Simulation summary

Ga$_3$Os [P4$_2$/mnm], under biaxial strain of -2.4% in the (001) plane
functional: SCAN+rVV10
calculated band gap: 0.81 eV

AsGa$_3$In$_3$N$_5$ [P3m1]
functional: rSCAN
calculated band gap: 0.00 eV

Cd$_3$HgSTe$_3$ [Pm], pressurized to 6 GPa
functional: DFT (LDA)
remark: doubtful: the gap is so narrow that the bands may be crossed or inverted
calculated band gap: 0.13 eV

GeLu$_2$MgO$_6$ [R3], under biaxial strain of -2.4% in the (0001) plane
functional: DFT (r2SCAN)
calculated band gap: 5.12 eV

As$_2$SSe$_2$ [R$\bar{3}$m], under biaxial strain of +1.5% in the (0001) plane
functional: HSE06+D3(BJ)
calculated band gap: 0.57 eV
measured: unstrained As2SSe2 (amorphous): optical gap = 1.62 eV (298 K, photon energy where absorption coefficient is about 8 cm-1, optical transmission)

As$_3$Ca$_2$N$_8$P [P1]
functional: DD-RSH-CAM
calculated band gap: 4.83 eV

BaInRh$_2$ [R$\bar{3}$m]
functional: DFT-PBEsol
calculated band gap: 0.00 eV

CdLi$_2$MgSb$_2$ [P$\bar{4}$m2]
functional: DD-r²SCANH
calculated band gap: 1.76 eV

LuNaO$_2$ [P6$_3$/mmc]
functional: DFT-PBEsol
calculated band gap: 3.37 eV

BiNaTe$_2$Zr$_2$ [R$\bar{3}$m]
functional: hybrid DFT (HSE06)
calculated band gap: 0.00 eV

Al$_3$Cu$_3$NbTa [P4mm]
functional: DFT (LDA)
calculated band gap: 0.00 eV

N$_6$Ta$_2$VZr$_3$ [P$\bar{6}$m2]
functional: optPBE-vdW
calculated band gap: 0.00 eV

PtS$_4$Se$_2$Sn$_2$ [C2/m]
functional: rVV10
remark: doubtful: the gap is so narrow that the bands may be crossed or inverted
calculated band gap: 0.14 eV

CaN$_2$Ti [R$\bar{3}$m], at the lattice parameters of CaHfN$_2$
functional: EV93
calculated band gap: 0.33 eV

MgPb3SnS5 [R3m], -3.6% uniaxial strain along [0001]
functional: r²SCAN+SOC
calculated band gap: 0.16 eV

TiZr [P$\bar{3}$m1], (4,4) superlattice
functional: HSE12
calculated band gap: 0.00 eV

N$_6$Zn [P2$_1$/c], +1.5% (100) biaxial strain, out-of-plane dimension fixed
functional: r²SCAN+rVV10
calculated band gap: 3.87 eV

NbRu$_2$Ti [C2/m]
functional: hybrid DFT (HSE06)
calculated band gap: 0.00 eV

Cl$_8$HfTh [I$\bar{4}$m2]
functional: DD-RSH-CAM
calculated band gap: 5.79 eV

orthorhombic MgN$_2$Si
functional: vdW-DF-cx
calculated band gap: 4.27 eV
measured: band gap = 5.6 eV (X-ray emission and absorption)

Zn3SSe2 [I-4m2]
functional: hybrid DFT (HSE06)
calculated band gap: 2.66 eV

FeNbO$_6$Pb$_2$ [Fm$\bar{3}$m]
functional: hybrid DFT (HSE06)
remark: not the ground state
calculated band gap: 2.63 eV
measured: PbFe0.5Nb0.5O3 (perovskite, Cm): band gap = 2.67 eV (ceramic)

Co$_2$Ni$_2$Ru [R$\bar{3}$m], +1.6% (0001) biaxial strain, out-of-plane dimension fixed
functional: HISS
calculated band gap: 0.00 eV

Mg$_3$O$_4$Zn [P$\bar{4}$3m]
functional: DD-PBE0
calculated band gap: 5.60 eV